Calculations on monoclinic Ta₂WMoS₈ (Cm, No. 8) with PET-OMAD-S (machine-learned potential) (remark: doubtful: it includes the strain energy of another functional's geometry) yield a formation energy of -1.04 eV/atom. Calculations on monoclinic AlGaPAs (Cm, No. 8) with PBEsol (remark: doubtful) yield a mean electronic relative permittivity of 10.36 and a long-wavelength refractive index (mean over directions) of 3.218. With PET-OMAD-S (machine-learned potential), we obtain for an Al_Si center in orthorhombic Ni₄GeSi (Pmn2₁, No. 31) (1 in every 4 substituted) a substitution energy of 0.14 eV. With PBE, we obtain for Ba3Al3SiGe2 (R32) a density of states within about 0.2 eV of the Fermi level of 0.553 states/eV per atom. With PBE, we obtain for the (112̄0) face of trigonal Al₂NP (P3m1, No. 156) (d_slab = 7.0 Å) a surface energy of 0.35 J/m2. With r²SCAN, we obtain for a Cd_Al center (site 1 of 2) in monoclinic Ga₃Al₂N₅ (Cm, No. 8) (1 in every 6 substituted) a net spin moment of the cell of 1 μB and a largest spin moment on one atom of 0.083 μB. Calculations on the (100) surface of MnCoAs (Pmm2) (5.3 Å film) with PBEsol yield a work function of 4.32 eV. With WC, we obtain for a Hf_Ti center in A15 Ti₃Au (dopant: Hf, 16.7%) a density of states within about 0.4 eV of the Fermi level of 1.108 states/eV per atom. Calculations on monoclinic Ge₂SnSi₃N₈ (C2, No. 5) with PBEsol yield a volume of 11.0 Å³/atom. Measurements on undoped MgSb2O6 (P42/mnm) find an optical gap of 4.3 eV (powder, optical). Calculations on a V_O× center (site 1 of 2) in trirutile MgSb₂O₆ (36-atom supercell) with AM05 yield a calculated widest gap near the Fermi level of 1.093 eV and a calculated gap between filled and empty levels of 1.093 eV. With PBEsol, we obtain for the (100) face of monoclinic Pd₅Cu₂ (C2/m, No. 12) (d_slab = 16.4 Å) (remark: doubtful: it includes the strain energy of another functional's geometry) a surface energy of 1.84 J/m2. Calculations on a (10-10) film of Al6C3SeS2 (about 10 Å thick ({11-20} on the underlying hexagonal axes), with In for the outermost Al) with PBE yield a calculated band gap of 0.91 eV. With PBE, we obtain for orthorhombic Fe₃Co₂Ir₂In (Pmmm, No. 47) (remark: doubtful: it includes the strain energy of another functional's geometry) a formation energy of 0.06 eV/atom. With LDA, we obtain for orthorhombic Al₂GaAs₃ (Cmc2₁, No. 36) a formation energy of -0.41 eV/atom. With PBEsol, we obtain for cubic Si₇C (P4̄3m, No. 215) a density of states within about 0.4 eV of the Fermi level of 0.102 states/eV per atom. Calculations on a neutral S vacancy in NbWS2Se2 (P-6m2) (24-atom cell, from the pure elements) with PBE+D3(BJ) yield a formation energy of 3.96 eV. With PBE, we obtain for spinel FeIn₂S₄ a density of states within about 0.4 eV of the Fermi level of 0.373 states/eV per atom, a spin polarisation near the Fermi level of -96.86 % and a largest spin moment on one atom of 3.258 μB. Calculations on tetragonal Fe (I4/mmm, No. 139) with PBE yield a lattice constant a of 2.421 Å and a lattice constant c of 3.683 Å. With AM05, we obtain for a Se_Mg× center in tetragonal MgGaAlSe₄ (I4̄, No. 82) (35-atom host supercell, chemical potentials taken from the elemental phases) (remark: doubtful: it includes the strain energy of another functional's geometry) a formation energy of 3.67 eV. Calculations on TiMnZnPb (Pmm2) with PET-OMat-S (machine-learned potential) yield a formation energy of 0.16 eV/atom. With HSE06@PBE, we obtain for the (112̄0) face of trigonal GeSi₂ (P3m1, No. 156) (5.9 Å film with H-terminated surfaces) an electron affinity of 3.00 eV. With PBEsol, we obtain for a B_C center in zinc-blende TaC (1 in every 16 substituted) a density of states within about 0.4 eV of the Fermi level of 0.378 states/eV per atom. With LDA, we obtain for the (010) face of orthorhombic TiVO₄ (Cmmm, No. 65) (d_slab = 9.7 Å) a magnetic moment of 0.17 μB/atom. With LAK, we obtain for hexagonal LuPtIn (P6̄2m, No. 189) a calculated band gap of 0.00 eV.